## ordered Sn0.2Ge0.8Se in Immm
PBEsol results
atomic volume: 22.5 Å³/atom

## CuAgSb2O4 in Pmn21
r2SCAN results
remark: doubtful: the gap is so narrow that the bands may be inverted
direction-averaged hole mass m_h (harmonic mean): 3.451 m₀

## Mn5CuGa4 in P4/mmm
PET-OMat-S (machine-learned potential) results
remark: without LO-TO splitting
ω_max(Γ): 232 cm^-1

## ordered ScSi1.25Ge0.75 in Cm
PBEsol results
remark: without LO-TO splitting
ω_max(Γ): 387 cm^-1

## MgAt2 in I-42d
r2SCAN results
direction-averaged hole mass m_h (harmonic mean): 0.801 m₀
Hill shear modulus: 4.29 GPa
VRH Young's modulus: 10.81 GPa
elastic constant C11: 11.17 GPa
elastic constant C12: 2.96 GPa

## In2Al5As4P3 in R3m, external pressure of 0.5 GPa
HSE06 results
relative volume variation: -0.649 %

## LaVSe4 in I41/a
WC results
calculated smallest direct gap: 0.315 eV

## Ga4AlAs5 in I-4
GW (G0W0 from PBE) results
calculated electronic band gap: 1.56 eV
experiment: Al0.2Ga0.8As (alloy, F-43m): band gap = 1.76 eV (film, low temperature, -400 mV bias, photocurrent onset)

## ZnAuAg3 in Cm, Cm ordering, 56% unlike pairs
r2SCAN results
atomic volume: 16.7 Å³/atom

## RbGaHf2O6 in P4/mmm
PBEsol results
remark: doubtful
direction-averaged hole mass m_h (harmonic mean): 1.804 m₀

## MnCo2Ga3 in P4/mmm
PBEsol results
N(E) within ~0.2 eV of E_F: 0.435 states/eV per atom
spin polarization near the Fermi level: -6.89 %
Hill shear modulus: 79.08 GPa
VRH Young's modulus: 206.2 GPa
elastic constant C11: 288.2 GPa
elastic constant C12: 107.1 GPa

## ruthenium dioxide (RuO2) in P42/mnm
PBEsol results
atomic volume: 10.3 Å³/atom
experiment: volume = 10.46 Å³/atom (diffraction)

## Ti3C2Si MAX phase, external pressure of 1.5 GPa
HSE06 results
N(E) within ~0.4 eV of E_F: 0.249 states/eV per atom

## Ba2TlPCl2 in P-6m2, (0001) biaxial strain, ε = +3%
r2SCAN results
remark: doubtful
direction-averaged hole mass m_h (harmonic mean): 2.753 m₀

## ordered Hf0.75Zr0.25PdGe in Pm, (001) biaxial strain, ε = -1%
PET-OMat-S (machine-learned potential) results
elastic strain energy: 2.869 meV atom⁻¹
mean in-plane stress (negative in compression): -2.738 GPa

## Sc4AlSiNO8 in P21/c
PBEsol results
remark: doubtful
direction-averaged hole mass m_h (harmonic mean): 3.533 m₀

## IrPdNi4Ge4Si2 in I4mm, +2.4% biaxial strain in the (100) plane, other dimensions held
r²SCAN+rVV10+SOC results
N(E) within ~0.4 eV of E_F: 0.476 states/eV per atom

## AgHg2GaTe4 in I-4
PBEsol results
Hill shear modulus: 15.67 GPa
VRH Young's modulus: 42.16 GPa
elastic constant C11: 58.08 GPa
elastic constant C12: 38.79 GPa
elastic constant C13: 39.28 GPa
elastic constant C33: 57.54 GPa

## Ti4IrNiAl6 in Imm2
optB88-vdW results
N(E) within ~0.4 eV of E_F: 0.704 states/eV per atom

## CoNi2Ga in P4/mmm
r2SCAN results
elastic constant C12: 150.6 GPa
elastic constant C13: 163.4 GPa
elastic constant C33: 261.4 GPa
elastic constant C44: 124.0 GPa
maximum local spin moment: 1.791 Bohr magnetons
atomic orbital magnetic moment (most magnetic element): 0.075 Bohr magnetons

## Ru2AgCu3 in Amm2
LDA results
N(E) within ~0.2 eV of E_F: 1.141 states/eV per atom

## Ca3LaRh4Sn8 in Cm, external pressure of 2 GPa
r2SCAN results
cell parameter a: 8.743 Å
unit cell dimension b: 14.82 Å
unit-cell parameter c: 5.868 Å
theoretical density: 7.628 g/cm3
⟨d_NN⟩: 2.791 Å
minimum distance from La to its nearest neighbors: 3.016 Å

## ordered TaCoSi0.5Ge0.5 in Pm, at the lattice parameters of Ta2Pt2SiGe
MS1 results
N(E) within ~0.2 eV of E_F: 0.781 states/eV per atom

## As2SSe2 in R-3m
LAK results
remark: doubtful
electron band mass: 0.17 m₀